Task: estimate the PET-OMAD-S (machine-learned potential) result for SrRuO₃ in #63 (at p = 20 GPa).
Answer: volume 10.7 Å³ per atom
In experiments on SrRuO3 (Pnma) at ambient pressure, the volume is 12.08 Å³/atom (diffraction).

Task: estimate the SevenNet-l3i5 (machine-learned potential) result for Na₃Co₃GeO₈ in #10.
Answer: lowest optical phonon at the zone centre (negative if imaginary) 107.2 cm⁻¹

Q: What does PET-OMat-S (machine-learned potential) give for HfTaC₂ in #123?
A: The bulk modulus is 271 GPa.

Q: What does DFT (PBE) give for V₁₀Fe₂CdSn₃ in #47?
A: The volume is 14.9 Å³ per atom.

Task: estimate the DFT (PBE) result for SnSiO4 in P63.
Answer: calculated smallest direct gap 3.258 eV

Task: estimate the MACE-MPA-0 (machine-learned potential) result for AgBSi in #194 (remark: doubtful: it relaxed to a cell whose proportions differ from the given one's by over 8%).
Answer: volume 14.2 Å³ per atom

Q: What does DFT (PBEsol) give for NaLiVNbS₆ in #146 (remark: doubtful: it includes the strain energy of another functional's geometry)?
A: The energy of formation is -0.93 eV per atom.

Q: What does DFT (PBE) give for WGa₄ in #71?
A: The density is 8.666 g/cm³, the mean distance to the nearest neighbour is 2.484 Å, the lattice constant a is 4.005 Å, the lattice constant b is 5.941 Å, the lattice constant c is 7.453 Å and the mean distance from the W site to its 12 nearest neighbours is 2.861 Å.